Calculated properties

trigonal ordered Cd₀.₅Hg₀.₅S (space group P3m1, No. 156) by Stillinger-Weber (force field) → volume 25.0 Å³/atom
tetragonal SrCo₂Sb₂ (space group I4/mmm, No. 139) by PET-OMat-S (machine-learned potential) → volume 21.4 Å³/atom
monoclinic Ti₆In₆P₂N (space group C2/m, No. 12) by PBEsol → volume 18.5 Å³/atom
monoclinic FeRu₅Sn₆ (space group C2/m, No. 12) by PBEsol → volume 19.1 Å³/atom
MgHfCd2 (space group P4/mmm) by PBEsol → volume 20.3 Å³/atom
vacancy-ordered double perovskite Rb₂SnCl₆ (space group Fm-3m, No. 225) by OFR2 → volume 27.6 Å³/atom; vs lab value: volume 28.94 Å³/atom (diffraction)
trigonal ULa₂O₆ (space group P-3m1, No. 164) by SevenNet-0 (machine-learned potential) → volume 14.8 Å³/atom
monoclinic Pb₆STe₅ (space group C2/m, No. 12) by HSE06 → volume 33.1 Å³/atom
NbIr8 (space group I4/mmm) by PBEsol → volume 14.3 Å³/atom
Cs2KIrH6 (space group Fm-3m) by PET-MAD-S 1.6 (machine-learned potential) → volume 17.6 Å³/atom
triclinic Co₂Ni₃Pt₅Cu₆ (space group P1, No. 1) by r2SCAN → volume 12.7 Å³/atom
SrNbO3 (space group R-3c) by r2SCAN → volume 13.1 Å³/atom; vs lab value: SrNbO3 (Pnma): volume 13.07 Å³/atom (diffraction)